First-principles data

Compound	Symmetry	System	Method	Remark	Result	experiment
trigonal BaHfO$_8$V$_2$	P$\bar{3}$m1, No. 164	-	DFT (r2SCAN)	-	unit-cell edge length a 5.610 Å; c 7.281 Å; volumetric mass density 4.566 g/cm³; nearest-neighbor distance averaged over all atoms 1.823 Å	-
monoclinic Nb$_{12}$O$_{33}$W	-	ε$_{biax}$ = -1% in the (100) plane	hybrid DFT (HSE06)	-	unit-cell edge length a 22.50 Å; b-axis lattice constant 3.771 Å; c 17.60 Å; volumetric mass density 4.844 g/cm³; nearest-neighbor distance averaged over all atoms 1.840 Å; shortest bond length from Nb to its first coordination sphere 1.768 Å	Nb12O33W (C2): a = 22.3, b = 3.828, c = 17.749 Å (single crystal, single-crystal X-ray diffraction, on the paper's own axes)
tetragonal CS$_2$ (carbon disulfide)	P4$_2$/mnm, No. 136	at 3 gigapascals	r2SCAN+rVV10	-	unit-cell edge length a 4.785 Å; c 5.493 Å; volumetric mass density 2.010 g/cm³; nearest-neighbor distance averaged over all atoms 1.547 Å; mean distance between the S site and its first-shell neighbors 1.547 Å	CS2 (phase not stated) at ambient pressure: density = 1.5539 g/cm³ (157.5 K)
tetragonal Al$_4$As$_3$InN$_2$	I$\bar{4}$m2, No. 119	-	DFT (r2SCAN)	-	unit-cell edge length a 3.710 Å; c 25.71 Å; volumetric mass density 4.464 g/cm³; nearest-neighbor distance averaged over all atoms 2.192 Å	-
trigonal C$_3$Si$_2$W	P3m1, No. 156	at 6 gigapascals	DFT (r2SCAN)	-	unit-cell edge length a 3.063 Å; c 16.03 Å; volumetric mass density 7.040 g/cm³; nearest-neighbor distance averaged over all atoms 1.897 Å; W-site bond length averaged over the 4 nearest neighbours 2.036 Å	-
InGaS3	P61	at 4.5 GPa	hybrid DFT (HSE06)	-	unit-cell edge length a 6.533 Å; c 17.50 Å; volumetric mass density 4.325 g/cm³; nearest-neighbor distance averaged over all atoms 2.283 Å; shortest bond length from S to its first coordination sphere 2.233 Å; longest S bond length in the first coordination shell 2.685 Å	InGaS3 (P61) at ambient pressure: a = 6.631, c = 17.929 Å (single crystal, 100 K, single-crystal X-ray diffraction)
rhombohedral Bi$_2$GaS$_6$Sb	R3m, No. 160	at 1.5 gigapascals	r2SCAN+D3(BJ)	-	unit-cell edge length a 3.833 Å; c 53.77 Å; volumetric mass density 5.838 g/cm³; nearest-neighbor distance averaged over all atoms 2.648 Å; shortest bond length from Ga to its first coordination sphere 2.431 Å; longest Ga bond length in the first coordination shell 2.717 Å	-
hcp cadmium	P6$_3$/mmc, No. 194	at 1.5 gigapascals	DFT (r2SCAN)	doubtful: the k-mesh, or the interpolation on it, may be too coarse	unit-cell edge length a 3.008 Å; c 5.359 Å; volumetric mass density 8.888 g/cm³; nearest-neighbor distance averaged over all atoms 3.008 Å; shortest bond length from Cd to its first coordination sphere 3.008 Å; longest Cd bond length in the first coordination shell 3.193 Å	Cd (hcp, P63/mmc) at ambient pressure: a = 2.98, c = 5.62 Å (298 K); Cd (hexagonal, P63/mmc) at ambient pressure: density = 8.65 g/cm³ (298 K)
monoclinic C$_{13}$H$_{10}$N$_4$S$_5$	C2, No. 5	-	r2SCAN+D3(BJ)	doubtful: two programs disagree under rVV10	unit-cell edge length a 21.23 Å	-
tetragonal CrPbPt$_6$	P4/mmm, No. 123	-	DFT (PBEsol)	-	unit-cell edge length a 3.957 Å; c 7.998 Å; volumetric mass density 18.96 g/cm³; nearest-neighbor distance averaged over all atoms 2.732 Å	-
Sn3Mg2Se2Te3	Immm	-	hybrid DFT (HSE06)	-	unit-cell edge length a 4.210 Å; b-axis lattice constant 6.194 Å; c 21.38 Å; volumetric mass density 5.632 g/cm³; nearest-neighbor distance averaged over all atoms 2.903 Å; shortest bond length from Te to its first coordination sphere 2.994 Å	-
Cd4Hf3SnO12	P-1	+1.5% uniaxial strain along [001]	DFT (r2SCAN)	-	unit-cell edge length a 5.477 Å; b-axis lattice constant 5.627 Å; c 8.068 Å; volumetric mass density 8.655 g/cm³; nearest-neighbor distance averaged over all atoms 2.114 Å; shortest bond length from O to its first coordination sphere 2.058 Å	-
MgIn2Se2Te2	C2	-2.4% biaxial strain in the (001) plane	hybrid DFT (HSE06)	-	unit-cell edge length a 8.369 Å; b-axis lattice constant 11.73 Å; c 6.119 Å; volumetric mass density 4.998 g/cm³; nearest-neighbor distance averaged over all atoms 2.638 Å; shortest bond length from Se to its first coordination sphere 2.575 Å	-
Pd5Bi	Cmme	+0.75% uniaxial strain along [100]	DFT (r2SCAN)	-	unit-cell edge length a 5.775 Å; b-axis lattice constant 7.854 Å; c 8.680 Å; volumetric mass density 12.50 g/cm³; nearest-neighbor distance averaged over all atoms 2.803 Å; shortest bond length from Pd to its first coordination sphere 2.784 Å	-
monoclinic Ge$_2$MoSi$_6$W$_3$	Pm, No. 6	+3% [010] uniaxial strain	DFT (r2SCAN)	-	unit-cell edge length a 4.546 Å; b-axis lattice constant 4.719 Å; c 7.905 Å; volumetric mass density 9.412 g/cm³; nearest-neighbor distance averaged over all atoms 2.581 Å; shortest bond length from Mo to its first coordination sphere 2.589 Å	-
rhombohedral LiO$_6$Pb$_2$Ti	R3, No. 146	-	DFT (r2SCAN)	-	unit-cell edge length a 5.451 Å; c 14.70 Å; volumetric mass density 7.442 g/cm³; nearest-neighbor distance averaged over all atoms 2.021 Å	-